Computed values

DFT (PBEsol) gives trigonal CaCd2Sb2 (space group P-3m1, #164) a B_0 of 46 GPa.
DFT (PBE) predicts that rhombohedral Pb3Sn2S2Se3 (space group R3m, #160) (-1.5% (001) biaxial strain) has a strain-induced change in total energy of 3.606 meV/atom and a mean in-plane stress σ_∥ (positive = tensile) of -1.153 GPa.
rev-vdW-DF2 gives trigonal ordered In1.5Al1.5N2Sb (space group P3m1, #156) a cell length a of 3.215 Å, a cell length c of 23.31 Å, a mass density of 5.769 g cm⁻³ and an avg. NN distance r_NN of 2.219 Å.
DFT (PBEsol) predicts that trigonal ordered In0.5Ga0.5N (space group P3m1, #156) has a B_0 of 153 GPa.
DFT (PBEsol) predicts that tetragonal NbIr (space group P4/mmm, #123) has a ΔE_f of -0.55 eV atom⁻¹.
r2SCAN meta-GGA predicts that trigonal NbCrCN (space group P3m1, #156) (+3% (11-20) biaxial strain) has a volume per atom of 10.1 Å³/atom.
DFT (PBEsol) gives wurtzite-derived magnesium germanium nitride (+1.5% (001) biaxial strain, out-of-plane dimension fixed) (remark: doubtful) a strain-induced change in total energy of 5.993 meV/atom.
DFT-LDA predicts that hexagonal LiCaP (space group P-62m, #189) (+2% (0001) biaxial strain) has a hole effective mass (harmonic mean over directions) of 0.310 m_e.
r2SCAN meta-GGA gives hexagonal-diamond Ge (space group P63/mmc) (+3.6% shear strain between [11-20] and [0001]) a lowest optical phonon frequency at Γ (imaginary shown as negative) of 54.48 1/cm.
r2SCAN meta-GGA predicts that TiRuO4 (space group P-421m) (+0.5% uniaxial strain along [001]) has a volume per atom of 10.4 Å³/atom.
DFT (PBEsol) predicts that tetragonal NaCuO (space group I4/mmm, #139) (+2% (001) biaxial strain, out-of-plane dimension fixed) has an electron effective mass of 0.59 m_e.
DFT (PBE) gives monoclinic Ti3PtSi4 (space group Pm, #6) a ΔE_f of -0.59 eV atom⁻¹.
PBE+D3(BJ) predicts that trigonal ordered CaCl1.5Br0.5 (space group P3m1, #156) has a B_0 of 17 GPa.
r2SCAN meta-GGA predicts that monoclinic ordered Hf0.5Ti0.5PtS4 (space group C2/m, #12) (cell parameters taken from HfTiSn2S8) has an avg. NN distance r_NN of 2.448 Å and an average distance from the Pt site to its 6 nearest neighbors of 2.434 Å.
r2SCAN+rVV10 predicts that Sr3SnZr2O9 (space group Cmmm) (at 12 GPa) has a calculated lowest direct bandgap of 4.799 eV.
HSE06@PBE gives rhombohedral ordered AlP0.5As0.5 (space group R3m, #160) a calculated bandgap energy of 2.08 eV.
DFT (PBEsol) gives tetragonal calcium titanate (-1.2% (001) biaxial strain) a strain-induced change in total energy of 3.504 meV/atom and a mean in-plane stress σ_∥ (positive = tensile) of -4.103 GPa.
r2SCAN+D3(BJ)-ATM gives trigonal Bi3Te2O (space group P-3m1, #164) a volume per atom of 28.2 Å³/atom.
PBE+D3(BJ) predicts that trigonal ordered Hf0.5Zr0.5SnS4 (space group P3m1, #156) (-0.8% (0001) biaxial strain) has a hole effective mass (harmonic mean over directions) of 0.817 m_e.
DFT (PBE) gives tetragonal HfSnSi2O8 (space group I-4m2, #119) an electron effective mass of 0.41 m_e.
SevenNet-0 (machine-learned potential) predicts that orthorhombic MgFeCr4O8 (space group Imm2, #44) (+1.5% [100] uniaxial strain) has a volume per atom of 11.1 Å³/atom.
DFT (PBE) gives HfTaN2 (space group R3m) (on the lattice of HfZrN2) a density of electronic states g(E) within roughly 0.2 eV on either side of the Fermi level of 0.461 states/eV per atom and an avg. Fermi velocity v_F of 4.821 10⁵ m/s.
PET-OMat-S (machine-learned potential) gives gamma-Si3N4 (space group Fd-3m) (at 4 GPa) a volume per atom of 8.3 Å³/atom. Experimentally, Si3N4 (P63/m) at ambient pressure has a volume of 10.39 Å³/atom (150 K, diffraction).
PET-OMat-S+D3(BJ) (machine-learned potential) predicts that rhombohedral ordered Sc0.5In0.5N (space group R-3m, #166) has a ΔE_f of -0.97 eV atom⁻¹.